Compound & Space group & System & Functional & Remark & Result & lab value \\
\hline
A15 Mo3Ir & - & - & MACE-MPA-0 (machine-learned potential) & - & average volume per atom 15 Å³ per atom & - \\
HfZrN2 & P-6m2 & P-6m2 order with 50% unlike pairs & PBEsol & - & average volume per atom 12 Å³ per atom & - \\
AlTaO4 & #119 & - & vdW-DF2 & - & orientationally averaged effective hole mass (harmonic average) 2.801 mₑ & - \\
Si5Ge3Sn2 & #160 & +2.4% [0001] uniaxial strain, lateral dimensions fixed & LDA & - & D(E) averaged from about 0.2 eV below to about 0.2 eV above EF 0.044 states/eV per atom; total energy per atom referenced to zero strain 6.352 meV/atom; uniaxial stress (+ tensile, − compressive) 3.656 GPa & - \\
ZrTi3Si2Ge2 & #25 & pressurized to 4 GPa & r2SCAN & - & D(E) averaged from about 0.2 eV below to about 0.2 eV above EF 0.455 states/eV per atom & - \\
YSc2GaN4 & #123 & biaxially strained by +1.5% in the (001) plane & PBE & - & strain along the (001) plane normal -0.994 % & - \\
AlBP2 & #156 & at the lattice parameters of GaBP2 & r2SCAN & - & lowest zone-center optical phonon frequency (negative if imaginary) 133.6 cm⁻¹ & - \\
PtAu & #187 & biaxially strained by +0.75% in the (0001) plane & EAM (force field) & - & average volume per atom 17 Å³ per atom & - \\
GaAl2B3N6 & #156 & +3% [11-20]/[1-100] shear strain & r2SCAN & - & orientationally averaged effective hole mass (harmonic average) 0.718 mₑ; total energy per atom referenced to zero strain 2.744 meV/atom; shearing stress 3.424 GPa & - \\
MoTe2 & - & sheet, +2.4% biaxial strain in its plane & HSE06 & - & theoretical smallest direct gap 1.301 eV & - \\
HfSn3S7Se & #156 & - & SevenNet-0+D3(BJ) (machine-learned potential) & - & C44 8.70 GPa & - \\
TaNb2N3 & #187 & - & PBE & doubtful & D(E) averaged from about 0.2 eV below to about 0.2 eV above EF 0.086 states/eV per atom & - \\
YZr2Co13C2 & P6/mmm & - & PBE & - & average volume per atom 12 Å³ per atom & - \\
CdCl2-type NiCl2 & - & - & r2SCAN & - & largest atomic spin magnetic moment 1.599 μB & ordered moment = 2.11 μB (for Ni) \\
Ga2Al2B3As7 & #119 & - & PET-MAD-S 1.6 (machine-learned potential) & - & G_Hill 62.38 GPa; Young's modulus E in the Hill approximation 151.0 GPa; C11 173.4 GPa; C12 26.96 GPa; C13 53.99 GPa; C33 167.4 GPa & - \\
Ga3Al2As5 & #44 & - & PBEsol & - & mass per unit volume 4.643 g/cm3; nearest-neighbor distance averaged over all atoms 2.454 angstrom; a 4.016 angstrom; cell parameter along the b axis 20.06 angstrom; lattice constant c 5.664 angstrom; ⟨d⟩ from the As site to its 4 NNs 2.456 angstrom & - \\
InGa2Al3P6 & #6 & biaxially strained by +1% in the (010) plane & GFN1-xTB (tight binding) & - & average volume per atom 23 Å³ per atom & - \\
MoNbS4 & - & 2D sheet & PW91 & - & D(E) averaged from about 0.2 eV below to about 0.2 eV above EF 0.491 states/eV per atom & - \\
Al3NPAs & Imm2 & - & SCAN & doubtful & orientationally averaged effective hole mass (harmonic average) 0.365 mₑ & - \\
WNbVSi6 & #3 & under uniaxial strain of -2.4% in the [001] direction & PBE & - & D(E) averaged from about 0.2 eV below to about 0.2 eV above EF 0.398 states/eV per atom; total energy per atom referenced to zero strain 9.088 meV/atom; uniaxial stress (+ tensile, − compressive) -8.815 GPa & - \\
cubic Laves phase YCo2 & #227 & - & PBEsol & - & mass per unit volume 7.863 g/cm3; nearest-neighbor distance averaged over all atoms 2.633 angstrom; a 7.043 angstrom; ⟨d⟩ from the Y site to its 16 NNs 2.952 angstrom & a = 7.223 Å (cubic Laves phase (C15), X-ray diffraction) \\
NbSn2SSe5 & - & 2D sheet & PBEsol & doubtful & work function Φ 5.4 eV & - \\
PtAg & #194 & - & PBE & - & average volume per atom 16 Å³ per atom & - \\
Li6Hf2O7 & #15 & biaxially strained by -1.5% in the (001) plane & PBE & - & theoretical smallest direct gap 4.482 eV & - \\